First-principles data

We ran HSE06@PBE on a neutral Te vacancy defect (site 2 of 6) in ordered Cd0.5Zn0.5Te in #156 (36-atom supercell) and found that its theoretical largest energy gap near the Fermi level is 1.750 eV and its theoretical E_LUMO − E_HOMO is 1.750 eV.
We ran GLLB-SC on Cd2SeTe in P3m1 and found that its theoretical largest energy gap near the Fermi level is 0.640 eV and its theoretical E_LUMO − E_HOMO is 0.640 eV.
When a Sn-for-Sb substitution (site 4 of 4) in GaAl7As4Sb4 in #8 (12.5% Sn substitution) is calculated with r²SCAN, the theoretical largest energy gap near the Fermi level is 0.536 eV and the theoretical E_LUMO − E_HOMO is 0.000 eV.
We ran GGA-PBEsol on a Cl-for-O substitution in nitratine (NaNO3) in #167 (4.17% Cl substitution) and found that its theoretical largest energy gap near the Fermi level is 1.232 eV and its theoretical E_LUMO − E_HOMO is 0.909 eV.
We ran HSE06@PBE on a neutral N interstitial in GeSiN2O in #9 (30-atom supercell) (remark: doubtful) and found that its theoretical largest energy gap near the Fermi level is 3.449 eV.
When a Pb-for-Al substitution in ScAlO3 in #161 (12.5% Pb substitution) is calculated with PBE0 (remark: doubtful), the theoretical largest energy gap near the Fermi level is 2.468 eV.
We ran HSE on Cs2ReCl6 in #225 (remark: doubtful: the run may have ended in a false, metastable or unconverged electronic or spin state) and found that its theoretical largest energy gap near the Fermi level is 1.488 eV, its theoretical E_LUMO − E_HOMO is 1.488 eV and its maximum site-projected spin moment is 1.879 μ_B.
When a neutral Zn vacancy defect (site 1 of 4) in ordered ZnS0.75Se0.25 in #156 (32-atom supercell) is calculated with PBEsol+D3(BJ), the theoretical largest energy gap near the Fermi level is 2.273 eV and the theoretical E_LUMO − E_HOMO is 0.000 eV.
We ran r²SCAN+D3(BJ) on a neutral Cl interstitial in CdCl2 in #166 (48-atom supercell) and found that its theoretical largest energy gap near the Fermi level is 1.861 eV and its theoretical E_LUMO − E_HOMO is 1.053 eV. Measurements on undoped CdCl2 (R-3m) find a band gap of 6.4 eV (single crystal, near-normal-incidence reflectance).
When ordered Ge0.5Si2.5N4 in #6 is calculated with LDA, the theoretical largest energy gap near the Fermi level is 3.929 eV and the theoretical E_LUMO − E_HOMO is 3.929 eV.
When a N-for-C substitution (site 4 of 5) in 15R-SiC (1 out of 20) is calculated with LDA, the theoretical largest energy gap near the Fermi level is 1.395 eV and the theoretical E_LUMO − E_HOMO is 0.000 eV. Experimentally, undoped SiC (15R, R3m) has a band gap of 3.0 eV (indirect).
We ran GFN1-xTB (tight binding) on an As-for-Ge substitution in ordered Ge0.125Si0.875 in #25 (1 out of 4) and found that its theoretical largest energy gap near the Fermi level is 0.327 eV and its theoretical E_LUMO − E_HOMO is 0.000 eV.
When Pb5CdTe6 in #2 is calculated with GGA-PBE (remark: doubtful), the theoretical largest energy gap near the Fermi level is 0.716 eV and the theoretical E_LUMO − E_HOMO is 0.716 eV.
When rocksalt CaTe in #225 is calculated with HSE06@PBE, the theoretical largest energy gap near the Fermi level is 2.463 eV and the theoretical E_LUMO − E_HOMO is 2.463 eV. Experiment gives CaTe (Fm-3m) an optical gap of 4.1 eV.
We ran GGA-PBEsol on Se in #152 (ε_biaxial = -2.25%, strain plane (0001)) and found that its theoretical largest energy gap near the Fermi level is 0.245 eV and its theoretical E_LUMO − E_HOMO is 0.245 eV. Experiment gives unstrained Se (grey (trigonal), P3121) a band gap of 1.8 eV.
When LiHS in Ama2 is calculated with HSE06@PBE, the theoretical largest energy gap near the Fermi level is 4.495 eV and the theoretical E_LUMO − E_HOMO is 4.495 eV.
We ran GGA-PBEsol on a Hf-for-Sc substitution in ordered Sc0.5In0.5N in #166 (1 out of 7) and found that its theoretical largest energy gap near the Fermi level is 1.799 eV and its theoretical E_LUMO − E_HOMO is 0.000 eV.
We ran HSE03 on a neutral H interstitial in Ge3Si in P-1 (32-atom cell) and found that its theoretical largest energy gap near the Fermi level is 0.707 eV and its theoretical E_LUMO − E_HOMO is 0.000 eV.
We ran r²SCAN on Mg substituting for Zn in CdZnO2 in P3m1 (11.1% Mg) and found that its theoretical largest energy gap near the Fermi level is 0.511 eV and its theoretical E_LUMO − E_HOMO is 0.511 eV.
When a neutral Ga-on-As antisite in Al2GaP2As in #44 (30-atom supercell) is calculated with PBE+D3 (remark: doubtful: the moment doesn't fit the electron count, so bands are partly filled on this k-mesh), the theoretical largest energy gap near the Fermi level is 0.666 eV and the theoretical E_LUMO − E_HOMO is 0.000 eV.
When a Ga-for-Sn substitution (site 2 of 3) in HfSn3O8 in #47 (1 out of 6) is calculated with GGA-PBEsol, the theoretical largest energy gap near the Fermi level is 1.752 eV and the theoretical E_LUMO − E_HOMO is 0.000 eV.
When BAlN2 in #115 (at a (001) biaxial strain of -1%, indices referred to the ordered structure's axes) is calculated with PBE0, the theoretical largest energy gap near the Fermi level is 5.225 eV and the theoretical E_LUMO − E_HOMO is 5.225 eV.
We ran PBE+D3(BJ) on a neutral S-on-Se antisite in ordered AlSe0.5S0.5 in #160 (28-atom supercell) and found that its theoretical largest energy gap near the Fermi level is 1.278 eV and its theoretical E_LUMO − E_HOMO is 1.278 eV.
When a neutral P-on-As antisite (site 3 of 3) in ordered GaAs0.75P0.25 in #8 (32-atom supercell) is calculated with PBE+D3(BJ), the theoretical largest energy gap near the Fermi level is 0.835 eV and the theoretical E_LUMO − E_HOMO is 0.835 eV. In experiments on GaAs0.75P0.25 (alloy, F-43m), the band gap is 1.72 eV (film, photoluminescence).
When Si substituting for N (next to 1 B) in Ca3BN3 in P4/mmm (1 in 12) is calculated with PBE0, the theoretical largest energy gap near the Fermi level is 2.188 eV and the theoretical E_LUMO − E_HOMO is 0.000 eV.
We ran r²SCAN+D4 on S substituting for Te in rock-salt BaTe in Fm-3m (1 in 16) and found that its theoretical largest energy gap near the Fermi level is 2.004 eV and its theoretical E_LUMO − E_HOMO is 2.004 eV.
We ran LDA on neutral H in an interstitial position in strontiofluorite (SrF2) (24-atom supercell) (remark: doubtful) and found that its theoretical largest energy gap near the Fermi level is 2.729 eV.
We ran rev-vdW-DF2 on Al substituting for Ge (site 3 of 4) in Ge4SSe3 in Pm (1 in 16) (remark: doubtful) and found that its theoretical largest energy gap near the Fermi level is 0.318 eV. In the lab, GeS0.25Se0.75 (alloy, Pnma) shows a band gap of 1.27 eV (nanostructure, diffuse reflectance).
We ran HSE on Cu3NbSe4 in #111 (at a (001) biaxial strain of -3%, indices referred to the ordered structure's axes) and found that its theoretical largest energy gap near the Fermi level is 1.947 eV and its theoretical E_LUMO − E_HOMO is 1.947 eV. Measurements on Cu3NbSe4 (P-43m) find an optical gap of 2.17 eV (from a Tauc plot for direct transitions, at an unstated temperature, by diffuse reflectance, on a powder).
When a substitutional F dopant in a sheet of C (in-plane biaxial strain ε = +3.2%, substitution fraction 1/32) is calculated with GGA-PBE, the theoretical largest energy gap near the Fermi level is 0.231 eV and the theoretical E_LUMO − E_HOMO is 0.128 eV.
We ran PBE0 on ordered In0.5Ga0.5N in #156 (at a (0001) biaxial strain of +2.4%, indices referred to the ordered structure's axes) and found that its theoretical largest energy gap near the Fermi level is 2.079 eV and its theoretical E_LUMO − E_HOMO is 2.079 eV. When In0.5Ga0.5N (alloy, wurtzite, P63mc) is measured, the band gap is 1.75 eV (film, 295 K, optical absorption).
We ran r²SCAN on a neutral Cd-on-Ga antisite (site 2 of 2) in defect chalcopyrite CdGa2Se4 in I-4 (35-atom cell) and found that its theoretical largest energy gap near the Fermi level is 1.901 eV and its theoretical E_LUMO − E_HOMO is 0.000 eV. When undoped CdGa2Se4 (I-4) is measured, the band gap is 2.43 eV (single crystal, photoelectric measurements).